Calculated properties

- KLi2BN2 (space group I4/mmm), +1.5% biaxial strain in the (110) plane, other dimensions held: LDA lowest ω_opt(Γ) (< 0 if imaginary) 86.87 1/cm, one-third of the trace of the high-frequency dielectric tensor 3.606
- In3Al2P5 (space group I-4m2): HSE03 calculated lowest direct bandgap 1.877 eV; vs experiment: In3Al2P5 (alloy, P63mc): band gap = 2.23 eV (nanostructure, 300 K, photoluminescence)